Computed values

cubic BaSrZrTiO6 in #216, (001) in-plane biaxial strain of +2% by r2SCAN meta-GGA => density 5.527 g/cc, average nearest-neighbor distance 2.176 Å, min. O–1NN distance 1.945 Å, longest O bond length in the first coordination shell 2.128 Å, lattice strain Δd/d0 of the (001) planes -1.099 %
tetragonal SiGe in #119 by GFN1-xTB (tight binding) => volume per atom 23 A^3/atom
orthorhombic Sb2Se3 in Pnma, -0.75% biaxial strain in the (100) plane by r2SCAN+D3(BJ) => a-axis lattice constant 12.10 Å, b lattice parameter 3.955 Å, cell parameter along the c axis 11.45 Å, density 5.827 g/cc, average nearest-neighbor distance 2.649 Å, min. Sb–1NN distance 2.603 Å; vs experimental value: Sb2Se3 (Pnma): a = 11.68 Å (300 K, on the paper's own axes); unstrained Sb2Se3 (orthorhombic, Pnma): density = 5.81 g/cm³
orthorhombic hafnium titanate in #18 by HSE06 hybrid DFT => calculated VBM–CBM gap 4.2 eV; vs experimental value: HfTiO4 (orthorhombic, Pbcn): optical gap = 3.42 eV (film, annealed, indirect allowed transition, XPS Hf:Ti 0.38:0.62, optical absorption)
trigonal In2PSb in #156, 1 GPa by DFT-LDA => volume per atom 28 A^3/atom
hexagonal indium monotelluride in #194 by HSE06@PBE => calculated VBM–CBM gap 0.7 eV; vs experimental value: InTe (P63/mmc): band gap = 2.1 eV (film, 1 layer, scanning tunnelling spectroscopy)
rhombohedral Li2TaNbO6 in #146 by HSE06@PBE => calculated VBM–CBM gap 5.4 eV
trigonal WNb3Se7Te in #156, (0001) in-plane biaxial strain of -1.5% by GFN1-xTB (tight binding) => volume per atom 17 A^3/atom
monoclinic Al4P3As in #6 by MS2 (remark: doubtful) => effective mass of electrons 0.33 m0
trigonal NbSiC2 in #156 by GGA-PBEsol (remark: doubtful: the average over energy may be far from the value at the Fermi level itself, and can even change the other way) => DOS within ~0.4 eV of EF 0.325 states/eV per atom
Al3B5N8 in P3m1 by PBE+D3(BJ) => volume per atom 10 A^3/atom
rhombohedral LaAgO2 in #166, +2% strain applied along the [0001] axis by DFT-LDA => lowest zone-centre optic mode frequency (negative when imaginary) 87.13 1/cm